Computed values

cubic Co₃As₂O₆ (No. 217); r2SCAN+U; formation energy -1.30 eV/atom
Cu2ZnTiS4 (P-42m); HSE06; theoretical band gap Eg 2.68 eV
hexagonal LaNi₃Ga₂ (No. 191); r²SCAN; atomic volume 15.6 Å³ per atom
orthorhombic Ba₃TiRe₂O₉ (No. 38); r2SCAN+U; largest local moment 1.15 μB; μ0M 0.00 T; energy change from FM to the most stable non-FM ordering -391 meV per magnetic atom
La3HfSb5 (P63/mcm), no spin; r2SCAN+rVV10; theoretical band gap Eg 0.00 eV
orthorhombic KCu₂NbSe₄ (No. 40); PBE; formation energy -0.75 eV/atom
rhombohedral HgSn₃ (No. 166); r2SCAN+rVV10; magnetic moment per atom 0.00 μB/atom
TlCuTe (Pnma); r²SCAN; atomic volume 27.6 Å³ per atom
CaGd2TlN (P4/mmm); r²SCAN; bulk modulus B0 77 GPa
tetragonal Eu(N₃)F (No. 129); r²SCAN; theoretical minimum direct band gap 1.06 eV
tetragonal CaNi₂As₂ (No. 139); r²SCAN; formation energy -0.72 eV/atom
monoclinic Na₂Zn₂O₃ (No. 14); PBE; formation energy -1.40 eV/atom
CaNiMn2O6 (Cmmm); r2SCAN+U; atomic volume 10.2 Å³ per atom
orthorhombic NaBiSI₂ (No. 63); r²SCAN; magnetic moment per atom 0.00 μB/atom
rhombohedral MgNi₄O₈ (No. 166); r2SCAN+U; largest local moment 1.70 μB; μ0M 0.00 T; energy change from FM to the most stable non-FM ordering -5 meV per magnetic atom
trigonal CaMg₂Sb₂ (No. 164); r2SCAN+rVV10; crystal density 3.92 g/cm3; atomization energy per atom 3.17 eV/atom [observed: density = 3.95 g/cm³ (Al2CaSi2 type, direct density measurement)]
trigonal NH₄VCl₃ (No. 147); r2SCAN+rVV10; magnetic moment per atom 0.00 μB/atom
tetragonal Tb₂Ti₂O₅S₂ (No. 139); r²SCAN (remark: 4f moments left out); magnetic moment per atom 0.00 μB/atom
Li2MnBr4 (Cmmm); r2SCAN+U; formation energy -1.54 eV/atom
Pt2SeBr2 (C2/c); r²SCAN; theoretical minimum direct band gap 1.06 eV
tetragonal Tb₂NiN₂ (No. 139); r²SCAN (remark: 4f moments left out); magnetic moment per atom 0.00 μB/atom
tetragonal sodium lutetium tetrafluoride (NaLuF₄) (No. 123); r²SCAN; bulk modulus B0 80 GPa
triclinic C₂NS₂Cl₃ (No. 2); r2SCAN+D4; formation energy 0.00 eV/atom
LiTiReAs (F-43m); r²SCAN; atomic volume 14.0 Å³ per atom
wurtz-stannite Ag2HgGeS4 (Pmn21); r2SCAN+rVV10; atomic volume 22.7 Å³ per atom
Sc(OH)F2 (Pmc21); HSE06; theoretical minimum direct band gap 7.46 eV
hexagonal UCoGa (No. 189); PBE; magnetic moment per atom 0.42 μB/atom [observed: saturation moment per atom = 0.1867 μB (1.8 K, spontaneous magnetisation along c)]
hexagonal KLaSi (No. 194); r²SCAN; atomic volume 29.0 Å³ per atom
tetragonal RbLa₂I₅ (No. 140); r2SCAN+rVV10; magnetic moment per atom 0.00 μB/atom
tetragonal MnTaWO₆ (No. 102); r2SCAN+U; atomic volume 11.7 Å³ per atom
GaHfS3 (P3m1); DD-r2SCANH with spin-orbit coupling; theoretical band gap Eg 1.72 eV
orthorhombic LaBCO; r²SCAN; crystal density 6.65 g/cm3; energy above the convex hull of competing phases 3 meV atom⁻¹; atomization energy per atom 5.07 eV/atom; electronic DOS g(EF) 0.23 per eV per atom